Compound; Symmetry; System; Theory; V/N [Å3/atom]; observed
Sc₃Te; Cmcm, #63; -; r²SCAN; 23.7; -
Cu₂BeGeTe₄; I4̄2m, #121; -; r²SCAN; 25.7; -
HfZr₃; P6₃/mmc, #194; -; r²SCAN; 23.2; -
Ti₂TcOs; Fm3̄m, #225; -; r²SCAN+rVV10; 14.6; -
LiBa16Ag7Sc8O32; I4/mmm; -; r²SCAN; 17.8; -
Ti₂Cu; I4/mmm, #139; -; r²SCAN; 15.2; -
Y2Ti2Co15; R-3m; -; r²SCAN; 13.0; -
Zn₈In₈Al₇BO₃₂; Fmm2, #42; -; r²SCANh; 11.2; -
CaCo₂B₆; Immm, #71; -; r²SCAN; 8.8; -
NaGe₂N₃; Cmc2₁, #36; -; HSE; 12.2; -
ScAl₃N₄; Cm, #8; -; r²SCAN+rVV10; 11.3; -
CaMg2Bi2; P-3m1; -; r²SCAN+rVV10; 29.7; volume 29.57 Å³/atom (173 K, diffraction)
Ba₂TaO₄; I4/mmm, #139; -; r²SCAN; 16.0; -
Sr2MgP2; Cmc21; -; r²SCAN+rVV10; 26.6; -
Ag8InAl7O16; P-3m1; -; HSE; 11.5; -
Na₂InAlTe₄; I4̄, #82; -; r²SCAN+rVV10; 35.0; -
Zn3CrN4; Pmn21; -; r²SCAN; 11.3; -
LaPd₂Sb₂; P4/nmm, #129; -; r²SCAN; 23.0; -
K2ZnS2; Ibam; -; r²SCAN+rVV10; 25.6; -
Cu8Mg4Ge4AsTe15; Cm; -; HSEsol; 27.2; -
Zr₃TiN₄; Cmmm, #65; -; r²SCAN; 11.5; -
La₂SnS₅; Pbam, #55; -; GGA-PBEsol; 21.8; -
Na₈Li₁₆In₄₈N; C2/m, #12; no spin; r²SCAN; 23.9; -
Ca₁₆GeMo₁₅O₄₈; P1̄, #2; -; r²SCAN+U; 11.9; -